Computed values

Crystal, Symmetry, Theory, Result, measured
Cd4TeSeS2, I-42m, r²SCAN+rVV10, highest principal lattice thermal conductivity (LTC) at 300 K from an r2SCAN phonon BTE calculation 4.36 W/(m K), -
(011) Y2Ge2O7 surface, P21/c, DFT-r2SCAN, surface energy γ 1.2 J m⁻², -
KAuSe2, P4/mbm, DFT-r2SCAN, mean atomic volume 28 Å^3/atom, volume = 27.16 Å³/atom (diffraction)
Mn2CoB2, P4/mbm, DFT-r2SCAN, formation energy -0.4 eV/atom, -
ScGe2, Cmmm, DFT-r2SCAN, mean atomic volume 19 Å^3/atom, -
BaGaF5, P212121, DFT-HSE06, theoretical E_gap 8.6 eV, -
TiNbB2, Amm2, DFT-r2SCAN, "electrical resistivity due to phonon scattering at 300 K in the direction of highest conductivity, calculated with r²SCAN 7.37 μΩ cm", -
Cs2HgTe, Fm-3m, r²SCAN+rVV10, net magnetic moment μ 0.0 μB/atom, -